NbWC (Pmn21) by GGA-PBEsol => average volume per atom 13 Å^3/atom
T2-MgAl2C2, ε_[11-20] = +1%, uniaxial by GGA-PBEsol => average volume per atom 11 Å^3/atom [experimental value: unstrained MgAl2C2 (P-3m1): volume = 11.49 Å³/atom (298 K, diffraction)]
NbSiAs (P4/nmm), (001) plane strained biaxially by +2% by GGA-PBE => average volume per atom 17 Å^3/atom [experimental value: unstrained NbSiAs (P4/nmm): volume = 16.04 Å³/atom (diffraction)]
Li3Sb (Fm-3m), +1% uniaxial strain along [111] by LDA => average volume per atom 17 Å^3/atom [experimental value: unstrained Li3Sb (Fm-3m): volume = 17.75 Å³/atom (diffraction)]